Computed values

Crystal  Space group  System  Method  Remark  Result  expt.
HgZnSe2  P3m1  +1% uniaxial strain along [0001]  SevenNet-l3i5 (machine-learned potential)  without LO-TO splitting  top zone-centre optical mode 183 1/cm  -
diamond cubic Sn  -  -  GFN1-xTB (tight binding)  -  mean atomic volume 34.4 Å^3/atom  volume 34.19 Å³/atom (diffraction)